DFT results

ScIn₂GaO₆ in R3; r²SCAN; volume: 12 Å³ per atom
SnSi4C5 in R3m, +2% biaxial strain in the (10-10) plane; DFT-LDA; volume: 12 Å³ per atom
Ba₆Y₂Co₄O₁₅ in C2; PBE+U; volume: 16 Å³ per atom
AuGa₃ in Pm-3n, under 2.5 GPa pressure; r²SCAN; volume: 17 Å³ per atom
SrPbZr2O6 in P4/mmm; vdW-DF-cx; volume: 14 Å³ per atom
α-NaAlO₂, ε_biax = +1.2% in the (0001) plane; PET-OMat-S (machine-learned potential); volume: 10 Å³ per atom
HfVO₄ in Pmc2₁; PET-OMat-S (machine-learned potential); volume: 19 Å³ per atom
HfZr₂SiS₈ in P-4m2; MACE-MPA-0 (machine-learned potential); volume: 21 Å³ per atom
ScAl₃N₄ in Cm; GGA-PBE; volume: 12 Å³ per atom
Cd₃PSb in Pmm2, ε_biax = -0.5% in the (001) plane; PET-OMat-S (machine-learned potential); volume: 28 Å³ per atom
antifluorite Be₂C; MACE-MPA-0 (machine-learned potential); volume: 6 Å³ per atom; vs observed: volume = 6.77 Å³/atom (diffraction)
CaMg2N2 in P-3m1; PET-OMat-S (machine-learned potential); volume: 13 Å³ per atom